Compound  Symmetry  Case  Functional  Remark  Result  measured
GaAlN2  P3m1  +1.5% biaxial strain in the (10-10) plane  PBEsol  -  lattice parameter c 15.50 Å; D_calc 4.646 g/cm3; ⟨dNN⟩ 1.923 Å; smallest first-neighbour distance of nitrogen 1.911 Å; longest N bond length in the first coordination shell 1.983 Å; strain perpendicular to the (10-10) plane -0.928 %  -
alpha-quartz germanium oxide  -  biaxial ε∥ = +1%, (10-10) plane  PBE  -  lattice parameter c 5.824 Å; D_calc 3.979 g/cm3; ⟨dNN⟩ 1.767 Å; smallest first-neighbour distance of germanium 1.766 Å; longest Ge bond length in the first coordination shell 1.772 Å; strain perpendicular to the (10-10) plane -0.700 %  unstrained GeO2 (hexagonal, P3121): density = 4.23 g/cm³ (298 K); unstrained GeO2 (α-quartz type, P3121): a = 4.987, c = 5.652 Å (299 K)
Sr2TiMnO6  P4/mmm  -1% uniaxial strain along [100]  LDA  not the ground state  lattice parameter c 7.584 Å; D_calc 5.668 g/cm3; ⟨dNN⟩ 2.032 Å; smallest first-neighbour distance of titanium 1.889 Å; longest Ti bond length in the first coordination shell 1.944 Å; mean lateral strain ε_lat 0.239 %  -
tetragonal Pb2HgSn2Te5  P4mm  -  r2SCAN  -  lattice parameter c 16.06 Å; D_calc 7.793 g/cm3; ⟨dNN⟩ 3.098 Å; smallest first-neighbour distance of mercury 2.880 Å; longest Hg bond length in the first coordination shell 3.177 Å  -
tetragonal InGa2PBi2  I-4m2  uniaxial [100] strain of +1%  PBEsol  -  lattice parameter c 18.75 Å; D_calc 6.636 g/cm3; ⟨dNN⟩ 2.618 Å; smallest first-neighbour distance of gallium 2.480 Å; longest Ga bond length in the first coordination shell 2.709 Å; mean lateral strain ε_lat -0.352 %  -
hexagonal Ge3Si3N8  P-6  uniaxial [1-100] strain of +3%  PBEsol  -  lattice parameter c 2.996 Å; D_calc 4.219 g/cm3; ⟨dNN⟩ 1.778 Å; smallest first-neighbour distance of germanium 1.833 Å; longest Ge bond length in the first coordination shell 1.884 Å; mean lateral strain ε_lat -0.856 %  -
rhombohedral Ti2RuFeO6  R3  uniaxial [11-20] strain of -1.5%  PBEsol  -  lattice parameter c 14.54 Å; D_calc 6.066 g/cm3; ⟨dNN⟩ 1.931 Å; smallest first-neighbour distance of ruthenium 2.028 Å; longest Ru bond length in the first coordination shell 2.088 Å; mean lateral strain ε_lat 0.635 %  -
TiPdZn2  P4/mmm  +0.8% biaxial strain in the (100) plane  PBEsol  -  lattice parameter c 6.470 Å; D_calc 8.199 g/cm3; ⟨dNN⟩ 2.629 Å; smallest first-neighbour distance of palladium 2.596 Å; longest Pd bond length in the first coordination shell 2.596 Å; strain perpendicular to the (100) plane -1.295 %  -
BaCu2O2  I41/amd  -1.5% biaxial strain in the (100) plane  r2SCAN  -  lattice parameter c 9.908 Å; D_calc 6.058 g/cm3; ⟨dNN⟩ 1.973 Å; smallest first-neighbour distance of barium 2.562 Å; longest Ba bond length in the first coordination shell 2.909 Å; strain perpendicular to the (100) plane 1.553 %  unstrained BaCu2O2 (I41/amd): a = 5.722, c = 10.064 Å (diffraction)
R8 Ge  R-3  -0.75% biaxial strain in the (11-20) plane  PBEsol  -  lattice parameter c 5.816 Å; D_calc 5.921 g/cm3; ⟨dNN⟩ 2.477 Å; smallest first-neighbour distance of germanium 2.475 Å; longest Ge bond length in the first coordination shell 2.531 Å; strain perpendicular to the (11-20) plane 0.456 %  unstrained Ge (Fd-3m): density = 5.36 g/cm³ (298 K)
tetragonal MgCdCu2O4  P4mm  -  r2SCAN  doubtful  lattice parameter c 6.998 Å  -
tetragonal Pb2MgH6  I4/mmm  -  PBEsol  doubtful  lattice parameter c 12.44 Å; average Mg-site bond length (2 nearest neighbors) 1.884 Å  -